First-principles data

LiMnPO4 (lithium manganese phosphate) in P-42c, No. 112 was studied in PBE+U, where its magnetic moment per atom equals 0.7 Bohr magnetons per atom.
Sn3TeSe5 in P31m (on the lattice of Pt3TeSe5) was studied in rSCAN, where its DOS within ~0.2 eV of EF equals 0.273 states/eV per atom.
Within GW (G0W0 from PBEsol), wurtzite ZnSe in P63mc is found to have a computed min. direct gap of 2.366 eV. Experimentally, it has a band gap of 2.83 eV (wurtzite, 300 K).
Within LDA+U, a freestanding sheet of Cd1 Cl4 Mn1 (at the lattice parameters of MgCdCl4) is found to have a magnetic moment per atom of 0.8 Bohr magnetons per atom.
Al5 Lu1 in P6/mmm, No. 191 was studied in PBE, where its DOS within ~0.2 eV of EF equals 0.548 states/eV per atom.
ordered GaTe0.25Se0.25S0.5 in P3m1, No. 156 was studied in PBE+D3(BJ), where its compression modulus equals 31 GPa.
Within PBE+D3(BJ), Cl8 Sc1 Ta1 in P2, No. 3 (+1% (001) biaxial strain) is found to have an E_strain of 0.564 meV per atom and a mean biaxial stress (tension positive) of 0.327 GPa.
Within PBEsol, PdPtI4 in Pc (remark: doubtful) is found to have a static dielectric constant of 18.
Within PBEsol, Na3AlF6 in Fm-3m is found to have an atomic volume of 13 Å^3/atom. Experimentally, Na3AlF6 (P21/c) has a volume of 11.72 Å³/atom (diffraction).
Within PBEsol, Al2 As2 Ga1 P1 in P3m1, No. 156 (+1% [0001] uniaxial strain, lateral dimensions fixed) (remark: doubtful) is found to have a static dielectric constant of 13.
A freestanding sheet of Pt1 Se8 Sn1 Zr2 (at the lattice parameters of Zr2SnPtS8) was studied in revPBE, where its CBM depth below vacuum equals 4.9 eV.
Within PBEsol, ZrNb2RuSi4 in Pm is found to have a Ru-site bond length averaged over the 7 nearest neighbours of 2.525 Å.